Within PBEsol, scheelite-type rubidium pertechnetate is found to have a lattice constant a of 5.821 Å, a lattice constant c of 13.10 Å, a density of 3.703 g/cm³, a mean distance to the nearest neighbour of 1.912 Å and a shortest distance between two atoms of 1.712 Å. Measurements on RbTcO4 (I41/a) find a = 5.758, c = 13.54 Å (diffraction).